Compound & Symmetry & Case & experiment & Method & Remark & Result \\
\hline
ordered Mg$_{1.5}$Zn$_{0.5}$Au & P4/mmm, No. 123 & - & - & DFT-r2SCAN & - & lattice constant a 3.317 Å; unit-cell parameter c 9.517 Å \\
ordered Sr$_{0.5}$Ca$_{0.5}$AuZn & P$\bar{3}$m1, No. 164 & - & - & HSE12s & - & calculated bandgap energy 0.00 eV \\
Nb$_{2}$MnIr$_{3}$ & P2/m, No. 10 & - & - & DFT-HSE06 & - & magnetization M 0.36 μB/atom \\
MgTeMoO$_{6}$ & P2$_{1}$2$_{1}$2, No. 18 & - & - & DFT-HSE06 & - & calculated minimum direct band gap 4.283 eV; hole conductivity effective mass (directional harmonic mean) 3.150 m0 \\
Sr$_{2}$Au$_{3}$Ga$_{6}$ & P31m, No. 157 & neutral vacant gallium site (Va$_{\mathrm{Ga}}$) (3-fold site), 33-atom supercell & - & DFT-PBEsol & - & near-Fermi-level density of states (DOS, window half-width ≈ 0.4 eV) 0.409 states/eV per atom \\
Cd6SnO8 & Fm-3m & neutral O interstitial, 30-atom cell, from the pure elements & - & DFT-r2SCAN & - & formation enthalpy 1.60 eV \\
YF$_{3}$ & P$\bar{3}$c1, No. 165 & - & YF3 (Pnma): formation enthalpy = -1720 kJ/mol (298 K, thermochemical tables) & DFT-PBEsol & - & E$_{form}$ -4.13 eV atom⁻¹ \\
Ta$_{6}$W$_{5}$Al(001) surface & Immm, No. 71 & 20.5 Å slab & - & SG4 & doubtful: it includes the strain energy of another functional's geometry & specific surface energy 3.29 J m-2 \\
YSc3Al4N8 & Cm & P substituting for N (site 5 of 8), 3.12% P & - & DFT-HSE06 & doubtful: the cells may differ in a second way, such as a distortion that only some of them made, so their differences needn't come from the stated change & b-axis length 4.641 Å; relative variation of the volume per atom 4.659 % \\
Fe$_{4}$Ni$_{5}$ & - & (100) film, approx. thickness: 11 Å, orientation: {110} (parent cubic basis), substitution: Co for outermost Fe & - & HISS & doubtful: the cells may be in different spin or electronic states, so their differences needn't come from the stated change & E$_{vac}$ − E$_{F}$ 4.09 eV \\
CrPt2Au & P4/mmm & Zn substituting for Pt, 1 in 16 & - & DFT-PBEsol & - & lattice constant a 3.932 Å; unit-cell parameter c 3.876 Å; average distance from the dopant site to its 12 nearest neighbors 2.758 Å; relative variation of the volume per atom -0.056 % \\
K2CuPbN6O12 & Fmmm & neutral O vacancy, 44-atom cell, from the pure elements & - & DFT-HSE06 & doubtful: it includes the strain energy of another functional's geometry & formation enthalpy 2.06 eV \\
FeAu$_{2}$Zn & Fm$\bar{3}$m, No. 225 & - & - & DFT-PBEsol & - & volume 14.9 Å^3/atom \\
NiAgCu$_{2}$ & I4/mmm, No. 139 & - & - & TM & - & near-Fermi-level density of states (DOS, window half-width ≈ 0.2 eV) 0.462 states/eV per atom; average electron speed at the Fermi level 5.472 10⁵ m/s \\
La$_{6}$InPb$_{2}$ & P$\bar{6}$2m, No. 189 & - & - & MS-B86bl & doubtful: it includes the strain energy of another functional's geometry & E$_{form}$ -0.51 eV atom⁻¹ \\
YZrGe & I4/mmm & Al substituting for Ge, 1 in 10 & - & DFT-r2SCAN & - & lattice constant a 4.162 Å; unit-cell parameter c 16.01 Å; average distance from the dopant site to its 9 nearest neighbors 3.035 Å; relative variation of the volume per atom 0.699 % \\
Ga2TeSe & - & neutral Ga-on-Te antisite in a sheet, 32-atom cell & - & DFT (LDA) & - & calculated maximum gap around the Fermi energy 0.589 eV; calculated gap between the highest occupied and lowest unoccupied levels 0.000 eV \\
SrAg$_{2}$GaSn & Imm2, No. 44 & - & - & DFT-PBEsol & - & K$_{0}$ 62 GPa \\
Mg$_{12}$PtIn$_{3}$ & P4/mmm, No. 123 & neutral interstitial indium (In$_{\mathrm{i}}$), 32-atom supercell & - & DFT-PBEsol & - & near-Fermi-level density of states (DOS, window half-width ≈ 0.4 eV) 0.397 states/eV per atom \\
TiAu$_{2}$ & I4/mmm, No. 139 & aluminum-for-gold substitution (Al$_{\mathrm{Au}}$), 1/18 substitution & - & MACE-MPA-0 (machine-learned potential) & - & substitution energy 0.48 eV \\
ScMoB$_{2}$ & Amm2, No. 38 & - & - & MACE-MPA-0 (machine-learned potential) & - & polycrystalline shear modulus in the Voigt-Reuss-Hill approximation 119.9 GPa; modulus of elasticity (Hill average) 300.2 GPa; ν$_{VRH}$ 0.251; longitudinal wave velocity of the polycrystalline aggregate 7.865 km s⁻¹; S-wave velocity of the polycrystalline material 4.533 km s⁻¹; elastic Debye temperature θ$_{D}$ 662.7 K \\
Pt$_{3}$Ni(100) surface & I4/mmm, No. 139 & 5.7 Å slab & - & DFT-r2SCAN & - & near-Fermi-level density of states (DOS, window half-width ≈ 0.2 eV) 1.144 states/eV per atom; spin polarization ratio near the Fermi energy -36.83 %; maximum local spin moment 1.059 Bohr magnetons \\
SrMo$_{6}$PS$_{7}$ & R$\bar{3}$, No. 148 & dopants far apart & - & TM & - & near-Fermi-level density of states (DOS, window half-width ≈ 0.4 eV) 0.498 states/eV per atom \\
U$_{2}$Co$_{2}$In & P4/mbm, No. 127 & zirconium-for-uranium substitution (Zr$_{\mathrm{U}}$), 1/12 substitution & - & LDA+SOC & - & near-Fermi-level density of states (DOS, window half-width ≈ 0.4 eV) 1.772 states/eV per atom \\